{"formula": "hexagonal SnCo", "sg": "#194", "xc": "HSE06", "calculated band gap [eV]": 0.00, "measured": "SnCo (P6/mmm): band gap = 0 eV (metallic, no gap)"}
{"formula": "Al3NiPt4", "sg": "I4/mmm", "xc": "PET-OMat-S (machine-learned potential)", "average volume per atom [Å3/atom]": 14.2}
{"formula": "trigonal K₆O₂S", "sg": "#162", "case": "pressurized to 6 GPa", "xc": "PBEsol0", "average volume per atom [Å3/atom]": 22.5}
{"formula": "cubic PtRu₃", "sg": "#221", "xc": "MACE-MPA-0 (machine-learned potential)", "E_f [eV atom⁻¹]": 0.08}
{"formula": "orthorhombic PNO₂F₆", "sg": "#65", "case": "pressurized to 2 GPa", "xc": "PBEsol+D3", "remark": "doubtful: it relaxed to a cell whose proportions differ from the given one's by over 8%", "calculated band gap [eV]": 2.68}
{"formula": "tetragonal AgAu₄Ni", "sg": "#123", "xc": "MACE-MPA-0 (machine-learned potential)", "incompressibility [GPa]": 125}
{"formula": "monoclinic Al₅Nb₃As", "sg": "#5", "xc": "PBEsol", "minimum optical phonon frequency ω_min at the Γ point (imaginary modes negative) [1/cm]": 87.04}
{"formula": "monoclinic Ni₂Co₂Ru", "sg": "#12", "xc": "optB88-vdW", "net magnetization [μ_B/atom]": 0.81}
{"formula": "orthorhombic ZnAu₂MgBa", "sg": "#22", "xc": "r2SCAN", "average volume per atom [Å3/atom]": 23.9}
{"formula": "orthorhombic Sn₂V₂ZrHf", "sg": "#63", "xc": "HSE03", "DOS within ~0.4 eV of EF [states/eV per atom]": 0.503}
{"formula": "monoclinic Al₄WV₃Nb₄", "sg": "#10", "xc": "PBEsol", "average volume per atom [Å3/atom]": 15.5}
{"formula": "rhombohedral NiRh₃Ca₂", "sg": "#166", "case": "uniaxial [1-100] strain of -1%", "xc": "PBEsol", "DOS within ~0.2 eV of EF [states/eV per atom]": 0.898, "energy difference ΔE with respect to the unstrained lattice [meV per atom]": 0.812, "longitudinal stress in uniaxial tension (+) or compression (−) [GPa]": -1.590}